First-principles data

According to r²SCAN+U+rVV10, MoLiRb<sub>2</sub>Cl<sub>6</sub> (space group R-3m, no. 166) has a calculated min. direct gap of 3.67 eV.

According to GGA-PBE, ReLaRb<sub>2</sub>O<sub>6</sub> (space group Fm-3m, no. 225) has a calculated min. direct gap of 1.71 eV.

According to HSE, V<sub>2</sub>Cd<sub>3</sub>O<sub>8</sub> (space group C2/m, no. 12) has a calculated min. direct gap of 4.21 eV.

At the r²SCANh level, CaSrBaP<sub>2</sub> (space group Cmc2<sub>1</sub>, no. 36) shows a calculated min. direct gap of 2.02 eV, a density of 3.41 g/cc and a formation energy ΔE<sub>cp</sub> relative to the most competing phases of 12 meV atom⁻¹.

At the r²SCAN+U level, orthorhombic CrLuO<sub>3</sub> shows a calculated min. direct gap of 3.05 eV.

According to HSE, Cs2AgRhCl6 (space group Fm-3m) has a calculated min. direct gap of 2.28 eV.

At the HSE level, Mg<sub>2</sub>Si (space group Fm-3m, no. 225) shows a calculated min. direct gap of 2.54 eV. Measurements on Mg2Si (Fm-3m) find a smallest direct gap of 2.17 eV (roughly, at 77 K, by reflectivity).

At the HSE level, SnCs<sub>2</sub>O<sub>3</sub> (space group Cmcm, no. 63) shows a calculated min. direct gap of 4.28 eV.